Simulation summary

crystal & symmetry & case & theory & remark & result & observed \\
\hline
Mn4Al3GaGe4 & I4mm & - & AM05 & - & volume 14 Å³/atom & - \\
AlGaP2Te6Se2 & P1 & - & GGA-PBEsol & - & bulk modulus 22 GPa & - \\
ZnZr3 & P-6m2 & - & MS-PBEl & - & energy of formation 0.0 eV/atom & - \\
BInSb$_6$Y$_4$ & No. 8 & - & r2SCAN+SOC & - & volume 33 Å³/atom & - \\
InN$_6$Sc$_4$Y & No. 12 & - & GGA-PBEsol & without LO-TO splitting & top optical phonon 614 cm-1 & - \\
Cu$_3$Ga$_2$Ir$_4$ & No. 164 & - & r2SCAN+SOC & - & volume 13 Å³/atom & - \\
As$_2$BaCu & No. 63 & -1.5% biaxial strain in the (001) plane & TM & - & density of states within about 0.2 eV of the Fermi level 0.342 states/eV per atom & - \\
AlGaO$_8$V$_2$ & No. 12 & - & r2SCAN+D3(BJ)-ATM & - & volume 11 Å³/atom & - \\
Al$_4$AsNP$_2$ & No. 25 & +1% uniaxial strain along [001] & HSE06 & - & computed smallest direct gap 1.486 eV & - \\
MgSe$_3$Sr$_2$ & No. 71 & on the lattice of Ca2MgSe3 & HSE06 & - & onset of strong absorption (10 per μm) 3.837 eV; reflectance at 589 nm 17.07 %; refractive index at 589 nm 2.408; extinction coefficient at 589 nm 0.000; refractive index at 193 nm 2.597; extinction coefficient at 193 nm 1.205 & - \\
α-BaZrP2O8 & C2/m & - & r²SCAN & - & lattice constant a 8.563 Å; lattice constant b 5.334 Å; lattice constant c 7.911 Å; density 3.853 g/cm³; mean distance to the nearest neighbour 1.681 Å; β of the conventional cell 93.40 ° & a = 8.563, b = 5.308, c = 7.896 Å (298 K, powder X-ray diffraction, on the paper's own axes) \\
Au$_2$LaRh & No. 139 & - & GGA-PBEsol & - & density of states within about 0.2 eV of the Fermi level 0.202 states/eV per atom; mean Fermi velocity 6.452 10⁵ m/s; shear modulus (Hill average) 36.77 GPa; Young's modulus (Hill average) 101.0 GPa; elastic constant C11 163.8 GPa; elastic constant C12 141.6 GPa & - \\
AlLu$_2$O$_6$Y & No. 148 & - & mTASK & - & mean electron mass 0.61 m_e & - \\
Ge$_2$N$_4$Zr & No. 160 & - & GGA-PBEsol & - & computed band gap 1.0 eV & - \\
NiRu$_2$W & No. 123 & - & MACE-MPA-0 (machine-learned potential) & - & shear modulus (Hill average) 145.2 GPa; Young's modulus (Hill average) 377.8 GPa; elastic constant C11 502.2 GPa; elastic constant C12 213.9 GPa; elastic constant C13 255.2 GPa; elastic constant C33 406.6 GPa & - \\
AsClS & No. 156 & - & r2SCAN+D3(BJ) & - & mean electron mass 0.50 m_e & - \\
MgZr$_3$ & No. 139 & +0.75% biaxial strain in the (001) plane & GGA-PBEsol & - & volume 22 Å³/atom & - \\
Br$_5$ClHfRb$_2$ & No. 107 & - & r²SCAN & - & volume 34 Å³/atom & - \\
Li3SbS4 & P-43m & -0.5% biaxial strain in the (001) plane & r²SCAN & - & computed band gap 1.6 eV & - \\
Cu$_2$HfRh$_4$Zr$_5$ & No. 107 & +1.5% biaxial strain in the (110) plane & r2SCAN+SOC & - & computed band gap 0.0 eV & - \\
Sn$_2$Ti & No. 70 & - & GGA-PBEsol & - & electron-phonon coupling constant λ 0.228; electrons' mean free path at 300 K 11.01 nm & - \\
AgTeF6 & Fm-3m & +1.6% biaxial strain in the (111) plane & HISS & - & density of states within about 0.2 eV of the Fermi level 0.241 states/eV per atom; energy relative to the unstrained cell 0.432 meV/atom; mean in-plane stress, positive in tension 0.196 GPa & - \\
Al$_3$CaIr$_2$ & No. 123 & - & GGA-PBEsol & - & energy of formation -0.7 eV/atom & - \\
NaLiIn2Se4 & I-4 & - & GGA-PBEsol & - & volume 28 Å³/atom & - \\